With PBE, we obtain for Ga₂PbCeO₆ (space group R32) (-2.25% uniaxial strain along [0001]) a volume of 12.0 Å³/atom.

In the lab, NiHoSb (F-43m) shows a volume of 20.74 Å³/atom (diffraction). With PBEsol, we obtain for NiHoSb (space group F4̄3m) a volume of 20.5 Å³/atom.

In the lab, unstrained TiLaO3 (Pnma) shows a volume of 12.52 Å³/atom (diffraction). With PBEsol, we obtain for perovskite TiLaO₃ (space group Pnma) (+1.5% biaxial strain in the (001) plane) a volume of 12.2 Å³/atom.

Calculations on Pd₇Pt₇Li₂ (space group C2) with PET-OMat-S (machine-learned potential) yield a volume of 15.0 Å³/atom.

With PBEsol, we obtain for Na4SiCS6 (space group C2) a volume of 21.5 Å³/atom.

Calculations on CuRhLa₂Sb₄ (space group P4̄m2) with PBEsol yield a volume of 24.3 Å³/atom.

With PBEsol, we obtain for Al₄NiCo₂Mn (space group Cmmm) (Cmmm order with 71% unlike pairs) a volume of 11.6 Å³/atom.

With PBE+D3(BJ), we obtain for PbZnSSe (space group P3m1) a volume of 25.2 Å³/atom.

Calculations on ZrClF (space group P6₃/mmc) with MACE-MPA-0 (machine-learned potential) yield a volume of 23.4 Å³/atom.

As measured, BaTiO3 (Pm-3m) has a volume of 13.61 Å³/atom (diffraction). With WC, we obtain for cubic BaTiO3 (space group Pm-3m) a volume of 12.6 Å³/atom.

Measurements on GaSe (P63/mmc) find a volume of 24.24 Å³/atom (diffraction). With vdW-DF, we obtain for γ-GaSe (space group R3m) a volume of 28.3 Å³/atom.

With PET-OMat-S (machine-learned potential), we obtain for HFeS2 (space group Cmcm) a volume of 14.0 Å³/atom.